Task: estimate the r2SCAN+D3(BJ) result for an ultrathin sheet of Bi2S5Sb2Se (remark: doubtful).
Answer: ionization energy 6.2 eV

Q: What does HSE06 give for a (1 1 0) slab of orthorhombic tridymite (O2Si) (C222_1) (4.4 Å thick film)?
A: The ionization energy is 9.7 eV.
As measured, O2Si (amorphous) has an ionisation energy of 9.4 eV.

Task: estimate the LDA result for an ultrathin sheet of ordered W0.5Mo0.5Se2 (Pm) (1-layer).
Answer: ionization energy 5.5 eV

Q: What does PBEsol give for a thin film exposing the (001) face of ordered Zr0.5Ti0.5O2 (t_film ≈ 8 Å, surface ∥ parent {001}_tet, Se replacing the outermost O)?
A: The ionization energy is 6.2 eV.

Q: What does LDA give for an ultrathin sheet of Ge2S5Sc2 (P-3m1) (2 layers thick)?
A: The ionization energy is 6.0 eV.

Task: estimate the r2SCAN result for the (110) surface of γ-CuI (F-43m) (14.8 Å film).
Answer: ionization energy 4.8 eV
As measured, CuI (F-43m) has an ionisation energy of 5.2 eV.

Task: estimate the PBEsol result for the ordered Sc0.5Ga0.5N (11-20) surface (P3m1) (8.4 Å thick film).
Answer: ionization energy 4.4 eV

Q: What does PBE give for the (0001) surface of beta-Sn3N4 (P63/m) (8.6 Å film)?
A: The ionization energy is 5.6 eV.
Measurements on Sn3N4 (Fd-3m) find an ionisation energy of 5.9 eV (film).

Q: What does HSE06@PBE give for a sheet of PbO (P4/nmm) (1 layer)?
A: The ionization energy is 5.4 eV.

Q: What does LDA give for the ordered K0.8Na0.2Cl (0 1 0) surface (Immm) (12.3 Å thick film)?
A: The ionization energy is 6.2 eV.

Q: What does PBE give for the ordered Si1.5Ge0.5C (1 1 0) surface (C222_1) (9.1 Å thick film)?
A: The ionization energy is 4.6 eV.

Task: estimate the PBEsol result for a (10-11) film of Te (about 10 Å thick, with Se for the outermost Te).
Answer: ionization energy 5.0 eV

Q: What does PBE+D3(BJ) give for an ultrathin sheet of ClCuTe2 (P2_1/c) (2 layers thick)?
A: The ionization energy is 5.0 eV.

Task: estimate the LDA result for the ordered Sn0.5Ge0.5 (10-10) surface (P6_3mc) (11.1 Å film with H-terminated surfaces).
Answer: ionization energy 4.5 eV

Q: What does PBE give for the Al3As3Ga2Sb2 (0 1 0) surface (Cm) (8.4 Å thick film)?
A: The ionization energy is 5.0 eV.

Q: What does PBE give for the beta-Ge3N4 (0001) surface (7.8 Å thick film)?
A: The ionization energy is 5.9 eV.